Computed values

WC gives a sheet of Bi1 Br6 V1 (+3% uniaxial strain along a shortest lattice vector) an electron affinity of 5.73 eV. PBE predicts that orthorhombic O6 Pb1 Sr1 Zr2 (space group Pmm2) has a volume of 14.8 Å³ per atom. PET-OMat-S (machine-learned potential) gives monoclinic Cd6 S1 Se2 Te3 (space group C2/m) a shear modulus (Hill average) of 22.61 GPa, a Young's modulus (Hill average) of 59.24 GPa, a Poisson's ratio (Hill average) of 0.310, a longitudinal speed of sound in a polycrystal of 3.500 km/s, a transverse speed of sound in a polycrystal of 1.837 km/s and an elastic Debye temperature of 207.1 K. rev-vdW-DF2 gives B2NP (space group P-6m2) (remark: without LO-TO splitting) a highest zone-center phonon of 1335 cm⁻¹. PBEsol predicts that trigonal Cr1 Hf1 N3 Zr1 (space group P3m1) has a magnetic moment of 0.00 μB per atom. PBE gives rhombohedral Al2 As4 Bi1 Ga3 (space group R3m) a bulk modulus of 56 GPa. PET-OMat-S+D3(BJ) (machine-learned potential) gives monoclinic Ga1 Li1 S2 (space group Cm) a volume of 19.4 Å³ per atom. Experiment gives Ga1 Li1 S2 (Pna21) a volume of 20.01 Å³/atom (diffraction). PBEsol predicts that tetragonal Cu1 Li1 N2 Pb1 (space group P-4m2) has a volume of 12.8 Å³ per atom.